Computed values

We ran GGA-PBEsol on tetragonal ordered Ba₀.₅Sr₀.₅CaSb [I4mm] and found that its calculated band gap is 0.0 eV.

In experiments on Mn2GeSe4 (Pnma), the volume is 23.35 Å³/atom (diffraction). When orthorhombic Mn₂GeSe₄ [Cmmm] is calculated with GGA-PBEsol (remark: not the ground state), the volume is 20 Å³/atom.

We ran PET-OMAD-S (machine-learned potential) on NiAs-type CoSb (remark: without LO-TO splitting) and found that its highest zone-center phonon is 271 cm-1.

When cubic LiAgZn₂ [Fm-3m] is calculated with GGA-PBEsol, the electron-phonon coupling constant λ is 0.464 and the electrons' mean free path at 300 K is 12.89 nm.

We ran r²SCAN on Li2InGaSe2Te2 [C2] and found that its formation energy is -0.9 eV/atom.

When monoclinic ordered SrPb₂Sb₁.₅As₀.₅ [Cm] is calculated with r²SCAN, the density is 6.987 g/cm³, the mean distance to the nearest neighbour is 3.022 Å, the lattice constant a is 19.57 Å, the lattice constant b is 4.523 Å, the lattice constant c is 7.827 Å and the β of the conventional cell is 97.71 °.

We ran LDA on tetragonal TiNi₆In [P4/mmm] and found that its formation energy is -0.3 eV/atom.

We ran GGA-PBEsol on orthorhombic Al₂Ga₃BP₆ [Pmm2] and found that its hole mass (harmonic mean over directions) is 0.284 m_e, its shear modulus (Hill average) is 55.34 GPa, its Young's modulus (Hill average) is 138.8 GPa, its Poisson's ratio (Hill average) is 0.254 and its Vickers hardness (empirical estimate) is 8.356 GPa.

When tetragonal MgAg₂GeSe₄ [I-4] (+1.6% [100] uniaxial strain) is calculated with HSE, the calculated band gap is 1.6 eV.

We ran HSE06+BSE on monoclinic KAlS₂ [C2] and found that its refractive index at 589 nm with excitons is 2.006.

When trigonal CdZn₅Te₆ [P3m1] is calculated with r²SCAN, the density is 5.627 g/cm³, the mean distance to the nearest neighbour is 2.659 Å, the lattice constant a is 4.367 Å, the lattice constant c is 21.53 Å and the mean distance from the Cd site to its 4 nearest neighbours is 2.787 Å.

When hexagonal SnHgSe₂ [P6₃mc] is calculated with rVV10, the volume is 32 Å³/atom.